Simulation summary

| formula | space group | case | method | remark | result | measured |
|---|---|---|---|---|---|---|
| Cu2 Ge1 La2 Si1 Zn4 | Pmm2 | m/n superlattice, m = 1, n = 1 | DFT (PBEsol) | - | formation energy -0.46 eV/atom | - |
| TiNiPt₂Al₂ intermetallic | Amm2 | - | HSE12 | - | theoretical band gap 0.00 eV | - |
| ordered InBr₀.₅Cl₀.₅ | P4/mmm | m/n superlattice, m = 1, n = 1 | HSE06 hybrid DFT | - | bulk modulus 17 GPa | - |
| 3R-niobium(IV) selenide | - | - | vdW-DF3-opt1 | - | density of states within about 0.4 eV of the Fermi level 0.736 states/eV per atom | - |
| lanthanum yttrium iron carbide (LaYFe₂C₄) | P1 | m/n superlattice, m = 1, n = 1 | DFT (PBEsol) | doubtful | density of states within about 0.4 eV of the Fermi level 0.570 states/eV per atom; spin polarisation near the Fermi level -8.99 %; largest spin moment on one atom 0.862 μB | - |
| lithium lutetium palladium germanide (LiLuPdGe) | F-43m | - | r2SCAN meta-GGA | - | formation energy -0.76 eV/atom | - |
| Nb1 Se1 Te1 | - | atomically thin sheet, bilayer, parallel stacking, Se over Nb | rev-vdW-DF2 | doubtful | work function 5.26 eV | - |
| copper scandium aluminum oxide (Cu₂ScAlO₄) | R-3m | m/n superlattice, m = 1, n = 1 | TASK | doubtful | hole mass (harmonic mean over directions) 1.355 m_e | - |
| YAuCd intermetallic | P4/mmm | - | r2SCAN meta-GGA | - | formation energy -0.60 eV/atom | - |
| cubic perovskite yttrium monoaluminate | - | - | DFT (PBEsol) | - | electron effective mass 0.45 m_e | - |
| rocksalt yttrium(III) nitride | Fm-3m | - | vdW-DF-cx | - | bulk modulus 175 GPa | - |
| wurtzite ZnO | P63mc | - | HSE06 hybrid DFT | - | lattice constant a 3.250 Å; lattice constant c 5.222 Å; density 5.658 g/cm³; mean distance to the nearest neighbour 1.977 Å; mean distance from Zn to its 4 nearest neighbours 1.980 Å | a = 3.249, c = 5.207 Å (wurtzite, 300 K), density = 5606 kg/m³ (hexagonal, 293 K) |
| Pb2 S1 Se1 Sn2 Te2 | R-3m | m/n superlattice, m = 4, n = 4 | PET-MAD-S 1.6 (machine-learned potential) | - | formation energy -0.46 eV/atom | - |
| cubic CaNbO₃ | - | - | MACE-MPA-0 (machine-learned potential) | - | bulk modulus 191 GPa | - |
| SrMg₂Au intermetallic | Cmcm | - | BEEF-vdW | - | theoretical band gap 0.00 eV | - |
| Ag2AlGaO4 | P-3m1 | 1 + 1 superlattice | MACE-MPA-0 (machine-learned potential) | - | volume 12.0 Å³/atom | - |
| SnPbO2 | Pma2 | 1 + 1 superlattice | DD-RSH-CAM | - | theoretical band gap 2.40 eV | - |
| Os₄Ga intermetallic | I4/m | - | optPBE-vdW | - | volume 14.6 Å³/atom | - |
| VWBC | Pmm2 | 2 + 2 superlattice | SCAN | doubtful: it includes the strain energy of another functional's geometry | formation energy -0.15 eV/atom | - |
| CoCuPtAl₂ intermetallic | Pmm2 | m/n superlattice, m = 1, n = 1 | PET-OMat-S (machine-learned potential) | - | formation energy -0.36 eV/atom | - |
| S1 Se1 V1 | P-3m1 | m/n superlattice, m = 2, n = 2 | rev-vdW-DF2 | - | density of states within about 0.4 eV of the Fermi level 0.668 states/eV per atom | - |
| Mg2YLuAu4Zn4 | P2/c | 2 + 2 superlattice | DFT (PBEsol) | - | volume 18.2 Å³/atom | - |
| Ca1 Cl1 S1 Tl1 | - | atomically thin sheet, bilayer, parallel stacking, Tl over S | rev-vdW-DF2 | - | theoretical band gap 0.79 eV | - |
| discandium carbide | P-3m1 | - | DFT (PBEsol) | - | theoretical band gap 0.00 eV | - |
| As1 Lu1 N1 Sc1 | P2/m | m/n superlattice, m = 1, n = 1 | vdW-DF-cx | doubtful: it includes the strain energy of another functional's geometry | formation energy -1.67 eV/atom | - |
| Ca2 Ge1 O6 Si1 | Fm-3m | m/n superlattice, m = 1, n = 1 | DFT (PBEsol) | - | volume 9.8 Å³/atom | - |
| Ag1 Ir2 Mo2 Pt1 W2 | Pm | m/n superlattice, m = 2, n = 2 | DFT (PBEsol) | - | density of states within about 0.4 eV of the Fermi level 0.572 states/eV per atom | - |
| Ga4N2PAs | Amm2 | - | MS1 | - | reflectance at 589 nm 26.71 %; refractive index at 589 nm 3.093; extinction coefficient at 589 nm 0.356; refractive index at 193 nm 2.424; extinction coefficient at 193 nm 2.210 | - |
| NbNi | Pmma | - | PBEsol+DMFT | - | largest lasting moment of a d shell in the paramagnet 0.154 μB; largest instantaneous moment of a d shell 1.758 μB; mass enhancement of the quasiparticles 1.280 | - |
| Mn₂Cu₅Ni₅ intermetallic | Pmm2 | m/n superlattice, m = 1, n = 1 | r²SCAN+rVV10 | not the ground state | magnetic moment 0.84 μB/atom | - |
| 1T-lithium titanium disulfide | P-3m1 | - | r²SCAN+rVV10 | - | volume 15.7 Å³/atom | volume = 16.03 Å³/atom (diffraction) |
| MgTaPtAu intermetallic | P4/mmm | m/n superlattice, m = 2, n = 2 | HSE06 hybrid DFT | doubtful: it includes the strain energy of another functional's geometry | formation energy -0.54 eV/atom | - |